First-principles data

Ti<sub>4</sub>AlN<sub>3</sub> MAX phase / PBE (remark: without LO-TO splitting) / ω<sub>max</sub>(Γ) 596 cm^-1 [measured: highest zone-centre phonon 592 cm⁻¹ (300 K, Raman scattering)]
O2 Pb1 Sn1 (space group P4mm, No. 99), +1% uniaxial deformation along [001] / PBE+D3 (remark: without LO-TO splitting) / ω<sub>max</sub>(Γ) 430 cm^-1
Ag1 Cu2 Ni1 (space group F-43m, No. 216) / PET-OMat-S (machine-learned potential) (remark: without LO-TO splitting) / ω<sub>max</sub>(Γ) 221 cm^-1
Ag5 Cd3 (space group Pm, No. 6) / SevenNet-0 (machine-learned potential) (remark: without LO-TO splitting) / ω<sub>max</sub>(Γ) 144 cm^-1
B1 NbC, at 1.5 GPa / PBEsol (remark: without LO-TO splitting) / ω<sub>max</sub>(Γ) 550 cm^-1 [measured: NbC (Fm-3m) at ambient pressure: zone-centre TO phonon 17 THz (zone-centre optical mode, TO and LO not distinguished)]
cubic HfO<sub>2</sub> / PBEsol (remark: without LO-TO splitting) / ω<sub>max</sub>(Γ) 590 cm^-1 [measured: HfO2 (P21/c): highest zone-centre phonon 773 cm⁻¹ (Raman scattering)]
ScHfMn4 (space group F-43m) / PET-OMat-S (machine-learned potential) (remark: without LO-TO splitting) / ω<sub>max</sub>(Γ) 311 cm^-1
In2TeSe (space group P4/mmm) / LDA (remark: without LO-TO splitting) / ω<sub>max</sub>(Γ) 106 cm^-1
N1 Na1 O3 (space group R32, No. 155), +6.75% [1-100]/[0001] shear strain / LDA (remark: without LO-TO splitting) / ω<sub>max</sub>(Γ) 1396 cm^-1 [measured: N1 Na1 O3 (R-3c): highest zone-centre phonon 1384 cm⁻¹ (powder, film, micro-Raman)]
ZB InP / r2SCAN (remark: without LO-TO splitting) / ω<sub>max</sub>(Γ) 296 cm^-1 [measured: highest zone-centre phonon 305 cm⁻¹ (zinc blende, single crystal, 300 K, Raman scattering)]
hawleyite (CdS) / PBE (remark: without LO-TO splitting) / ω<sub>max</sub>(Γ) 216 cm^-1 [measured: CdS (F-43m): highest zone-centre phonon 246 cm⁻¹ (film, 4.1 nm, 100 K, in situ resonant Raman)]
Ga1 Te1, atomically thin sheet, biaxially strained in plane by +0.75% / PET-OMat-S (machine-learned potential) (remark: without LO-TO splitting) / ω<sub>max</sub>(Γ) 266 cm^-1